According to r2SCAN meta-GGA, K2TaF7 (Pnma) has an electron effective mass m* of 25.00 mₑ.

In the lab, Au2HfIn (Fm-3m) shows a volume of 17.28 Å³/atom (diffraction). At the r2SCAN meta-GGA level, Au<sub>2</sub>HfIn (P4/mmm) shows a mean atomic volume of 19.6 Å³ per atom.

According to r²SCAN+U, CaCo<sub>3</sub>Rh<sub>4</sub>O<sub>12</sub> (Im-3) has a shortest Co–O bond length of 1.86 Å, a shortest Rh–O bond length of 2.00 Å and a shortest Ca–O bond length of 2.66 Å.

According to r²SCAN+rVV10, C<sub>9</sub>H<sub>9</sub>NNaO<sub>7</sub>PS (P-1) has a shortest O–H bond length of 1.02 Å, a shortest C–H bond length of 1.08 Å, a shortest C–O bond length of 1.22 Å, a nearest-neighbour spacing d(C–C) of 1.37 Å, a shortest C–N bond length of 1.37 Å and a shortest P–H bond length of 1.40 Å.

According to r²SCAN+rVV10, AgSnSb<sub>2</sub>Te<sub>4</sub> (P2/m) has an Ag 4d electron count per atom (filled states) of 9.9, an Ag 4d-band center vs. E<sub>F</sub> (occupied states) of -4.66 eV, a Sn 5s electron count per atom (filled states) of 1.8, a Sn 5s-band center vs. E<sub>F</sub> (occupied states) of -6.87 eV, a Sn 5p electron count per atom (filled states) of 2.2 and a Sb 5s electron count per atom (filled states) of 1.9.

At the r2SCAN meta-GGA level, CaLaRh<sub>2</sub>As<sub>2</sub> (Imm2) shows a free-carrier plasma energy without interband screening of 3.14 eV, a lowest principal unscreened plasma frequency of 2.74 eV, a lowest plasmon excitation energy of 13.43 eV, a solar absorptance α<sub>s</sub> (opaque) of 47 %, a fraction of daylight transmitted by a 10-nm-thick film of 30 % and a width of the energy range where the principal components of Re ε differ in sign of 0.00 eV.

At the r2SCAN meta-GGA level, Y<sub>2</sub>Rh<sub>4</sub>IrB<sub>4</sub> (Fmmm) shows an interband ε<sub>2</sub> averaged over 800–2500 nm of 28.

According to r2SCAN meta-GGA, Rh<sub>2</sub>In<sub>2</sub>Ga (Immm) has a width of the energy range where the principal components of Re ε differ in sign of 0.00 eV and an interband ε<sub>2</sub> averaged over 800–2500 nm of 17.